DFT results

Crystal  Symmetry  System  Functional  Remark  Result  experimental value
Pb2BiTaO6  P4/mmm  -  PBE  -  theoretical density 9.505 g/cm³; mean nearest-neighbor separation 2.243 Å; cell parameter a 4.279 Å; c-axis lattice parameter 8.590 Å; average Pb-site bond length (12 nearest neighbors) 3.035 Å  -
TiZr₂GeO₈  Cm, No. 8  +3% biaxial strain in the (100) plane, other dimensions held  rigid-ion Morse (force field)  -  E_strained − E_unstrained 28.08 meV atom⁻¹; mean in-plane stress (negative in compression) 10.34 GPa  -
Zr₃HfSe₈  P-4m2, No. 115  at 1.5 GPa  PBE0@PBE  doubtful: the step to a band edge, which was taken from another method's bands, may not hold here  computed smallest direct gap 1.877 eV  -
PdCo₂Fe₂  I4mm, No. 107  -  LDA  doubtful  electronic DOS in a window of about ±0.2 eV centered on the Fermi energy 0.838 states/eV per atom; near-E_F spin polarization -30.01 %  -
wurtzite InAs  P63mc  -3% biaxial strain in the (0001) plane  GFN1-xTB (tight binding)  without LO-TO splitting  maximum zone-center phonon frequency (no LO-TO splitting) 245 cm-1  InAs (P63mc): highest zone-centre phonon 217.2 cm⁻¹ (nanostructure, 78 K, Raman scattering)
TaAs  I4₁md, No. 109  -  SevenNet-0 (machine-learned potential)  -  average volume per atom 17.7 Å³ per atom  -
GeSnO₄  F-43m, No. 216  -  HSE06  -  computed energy band gap 3.89 eV  -
WPtSe4  -  sheet  PBEsol  -  electronic DOS in a window of about ±0.2 eV centered on the Fermi energy 0.502 states/eV per atom  -
In2Al2P3Sb  Pm  -  LDA  -  frequency of the lowest Γ-point optical mode (negative values denote imaginary frequencies) 22.66 cm-1  -
NbTaLi₂S₆  R-3, No. 148  -1.5% uniaxial strain along [0001]  SevenNet-0 (machine-learned potential)  -  average volume per atom 18.9 Å³ per atom  -
FeSe₂  Pnnm, No. 58  on the lattice of FeTe2  PBEsol  -  electronic DOS in a window of about ±0.2 eV centered on the Fermi energy 1.194 states/eV per atom; near-E_F spin polarization -52.20 %; highest spin magnetic moment among all atomic sites 1.847 Bohr magnetons  -
Zn₂RbBO₃Br₂  R32, No. 155  -  SCAN  -  orientationally averaged effective hole mass (harmonic average) 2.122 m_e  -
VSiCSn  R3m, No. 160  -  rev-vdW-DF2  -  electronic DOS in a window of about ±0.2 eV centered on the Fermi energy 0.715 states/eV per atom; mean carrier speed at the Fermi energy 2.279 10⁵ m/s; near-E_F spin polarization 39.17 %; highest spin magnetic moment among all atomic sites 1.111 Bohr magnetons  -
Ga₂YN₃  Cm, No. 8  -  PBEsol  -  minimum distance from Ga to its nearest neighbors 1.898 Å; largest Ga–ligand distance in the first coordination shell 2.080 Å  -
InAlAsSb  Pmm2  -  PBE  -  cell parameter a 4.345 Å; b 4.387 Å; c-axis lattice parameter 6.184 Å; theoretical density 4.768 g/cm³; mean nearest-neighbor separation 2.613 Å; minimum distance from Al to its nearest neighbors 2.545 Å  -
cubic TiSrO₃  Pm-3m, No. 221  -  PET-OMAD-S (machine-learned potential)  without LO-TO splitting  maximum zone-center phonon frequency (no LO-TO splitting) 520 cm-1  highest zone-centre phonon 546 cm⁻¹ (cubic perovskite, earlier experimental reports)
Ga₅PAs₄  I-4, No. 82  -  HSE06@PBE  -  computed smallest direct gap 1.772 eV  Ga5PAs4 (alloy, F-43m): band gap 1.62 eV (300 K)
Ti7C3N4  I4mm  -  PBEsol  -  heat of formation -1.53 eV/atom  -
TiHfZrSr₃O₉  Amm2, No. 38  at 3 GPa  r2SCAN  -  largest Sr–ligand distance in the first coordination shell 2.956 Å; change in cell volume -1.648 %  -
ZnMg₃S₃Se  Pmm2, No. 25  -2% biaxial strain in the (001) plane  WC  -  electron effective mass 0.21 m_e  -
Sn₂Na₆S₇  C2/c, No. 15  -2.25% biaxial strain in the (100) plane  PBE  -  cell parameter a 9.914 Å; b 10.60 Å; c-axis lattice parameter 15.04 Å; theoretical density 2.609 g/cm³; mean nearest-neighbor separation 2.579 Å; minimum distance from Sn to its nearest neighbors 2.384 Å  Sn2Na6S7 (C2/c): a = 9.395, b = 10.719, c = 15.671 Å (structure determination, on the paper's own axes)
Mo₃WS₇Se  P3m1, No. 156  -3% uniaxial strain along [1-100]  PBE+D3(BJ)  -  mean ε_trans 0.555 %  -
Li₂K₂GeSe₄  Fddd, No. 70  -  r2SCAN  -  ε_s 11.6  -
NbTaK₂O₆  P4/mmm, No. 123  at 4 GPa  HSE06@PBE  -  computed smallest direct gap 3.920 eV  -
wurtzite CdSe  P63mc  -  bond-order (force field)  -  average volume per atom 27.6 Å³ per atom  volume 28.05 Å³/atom (diffraction)
Al₃Ge₂  P4/mbm, No. 127  -  PBE  -  average volume per atom 18.2 Å³ per atom  -
AlCu₄Si  P-6m2, No. 187  on the lattice of Ni4AlSi  PBE  -  electronic DOS in a window of about ±0.2 eV centered on the Fermi energy 0.257 states/eV per atom  -
cubic CsO4Cl  F-43m  +0.8% biaxial strain in the (001) plane  PBE  without LO-TO splitting  maximum zone-center phonon frequency (no LO-TO splitting) 1013 cm-1  -
NbVO₄  Pmma, No. 51  spins alternating (010) planes  r2SCAN+rVV10  doubtful: it includes the strain energy of another functional's geometry  total energy referenced to the ferromagnetically initialised calculation 222.5 meV per V atom  -
HfIn₂MgO₆  P-3m1, No. 164  +2.25% uniaxial strain along [11-20], other dimensions held  r2SCAN+D3(BJ)-ATM  -  mean electronic dielectric constant ε_∞ 4.362; orientationally averaged refractive index in the long-wavelength limit 2.089  -
Cs₃As₅O₉  P31m, No. 157  -  PBE  -  average volume per atom 24.2 Å³ per atom  volume 21.95 Å³/atom (diffraction)
SnSi3Ge4  P3m1  -  PBE  -  heat of formation 0.07 eV/atom  -